First-principles data

Crystal & Symmetry & System & Theory & Result & experiment \\
\hline
BaCaHf$_2$O$_6$ & Imm2, orthorhombic & - & HSE & lattice parameter a 5.837 Å; lattice constant b 8.139 Å; lattice constant c 5.786 Å & - \\
RhPd5 & Cmmm & - & r²SCAN & lattice parameter a 3.892 Å; lattice constant b 11.69 Å; lattice constant c 3.881 Å; D$_{calc}$ 11.94 g/cm³; mean nearest-neighbour (NN) spacing 2.735 Å; minimum nearest-neighbour distance 2.731 Å & - \\
Ta$_2$NbSb & P4$_2$/mmc, tetragonal & - & r²SCAN & lattice parameter a 5.285 Å; lattice constant c 5.251 Å & - \\
CeNiAs & P-6m2, hexagonal & - & GGA-PBEsol & lattice parameter a 4.057 Å; lattice constant c 3.882 Å & - \\
Ag$_6$GeSO$_8$ & I4$_1$/amd, tetragonal & - & r²SCAN & lattice parameter a 6.977 Å; lattice constant c 18.29 Å; D$_{calc}$ 6.564 g/cm³; mean nearest-neighbour (NN) spacing 1.861 Å; Ge–neighbour distance averaged over the 4 closest atoms 1.767 Å & a = 7.149, c = 18.063 Å (diffraction) \\
CaCu$_2$Si & P6$_3$/mmc, hexagonal & Ag atom occupying a Cu lattice site, 1/16 substitution & r²SCAN & lattice parameter a 4.081 Å; lattice constant c 9.943 Å; average distance from the impurity site to the 6 nearest atoms 2.603 Å; volumetric strain based on volume per atom 1.144 % & - \\
rutile GeO2 & P42/mnm & Se substituting for Ge, 12.5% Se & HSE & lattice parameter a 4.449 Å; lattice constant c 2.898 Å; average distance from the impurity site to the 6 nearest atoms 1.986 Å; volumetric strain based on volume per atom 3.128 % & - \\
Al$_7$As$_5$Sb$_2$ & R3m, rhombohedral & In atom occupying an Al lattice site (site 7 of 7), 1/21 substitution & r²SCAN & lattice parameter a 4.128 Å; lattice constant c 70.93 Å; average distance from the impurity site to the 4 nearest atoms 2.684 Å; volumetric strain based on volume per atom 0.966 % & - \\
Pd$_6$SnTe$_2$ & P-62m, hexagonal & - & GGA-PBEsol & lattice parameter a 7.464 Å; lattice constant c 3.204 Å & - \\
Hf$_2$Zn$_2$Ga & Cmmm, orthorhombic & - & r²SCAN & lattice parameter a 4.199 Å; lattice constant b 13.11 Å; lattice constant c 3.094 Å; D$_{calc}$ 10.87 g/cm³; mean nearest-neighbour (NN) spacing 2.646 Å; minimum nearest-neighbour distance 2.475 Å & - \\
HfO$_2$ & P4$_2$/nmc, tetragonal & Cr atom occupying a Hf lattice site, 1/8 substitution & HSE & lattice parameter a 3.579 Å; lattice constant c 5.061 Å; average distance from the impurity site to the 4 nearest atoms 1.825 Å; volumetric strain based on volume per atom -2.258 % & - \\
SnSSe & P3m1 & P substituting for Se (site 4 of 4), 8.33% P & r²SCAN+D3(BJ) & lattice parameter a 3.726 Å; lattice constant c 24.48 Å; average distance from the impurity site to the 3 nearest atoms 2.606 Å; volumetric strain based on volume per atom -0.529 % & - \\